{"formula": "1T-PtS2", "sg": "P-3m1, no. 164", "experiment": "volume 18.26 Å³/atom (diffraction)", "xc": "r2SCANh", "cell volume per atom [Å^3/atom]": 20.7}
{"formula": "K2Zn3SiAs4", "sg": "C222, no. 21", "xc": "r2SCAN+rVV10", "cell volume per atom [Å^3/atom]": 22.8}
{"formula": "Y6VO12", "sg": "R-3, no. 148", "xc": "r2SCAN meta-GGA", "cell volume per atom [Å^3/atom]": 13.1}
{"formula": "SrCa26(O2)27", "sg": "I4/mmm, no. 139", "xc": "r2SCAN meta-GGA", "cell volume per atom [Å^3/atom]": 12.1}
{"formula": "FeIr8", "sg": "I4/mmm, no. 139", "xc": "r2SCAN meta-GGA", "cell volume per atom [Å^3/atom]": 14.0}
{"formula": "LiIn2S3Br", "sg": "R-3m, no. 166", "xc": "r2SCAN+rVV10", "cell volume per atom [Å^3/atom]": 22.7}
{"formula": "CaSn2O3", "sg": "Pnma", "xc": "r2SCAN+rVV10", "cell volume per atom [Å^3/atom]": 17.9}
{"formula": "AgZnGaS3", "sg": "I-42d", "xc": "r2SCAN+rVV10", "cell volume per atom [Å^3/atom]": 20.6}
{"formula": "Rb3BiSe3", "sg": "P213, no. 198", "xc": "r2SCAN+rVV10", "cell volume per atom [Å^3/atom]": 36.6}
{"formula": "Hf2OsRh", "sg": "Fm-3m, no. 225", "xc": "r2SCAN meta-GGA", "cell volume per atom [Å^3/atom]": 17.1}
{"formula": "ordered SrTe0.5S0.5", "sg": "P4/mmm, no. 123", "xc": "r2SCAN+rVV10", "cell volume per atom [Å^3/atom]": 32.4}
{"formula": "CsNa2AuS2", "sg": "Pnnm, no. 58", "xc": "r2SCAN+rVV10", "cell volume per atom [Å^3/atom]": 29.5}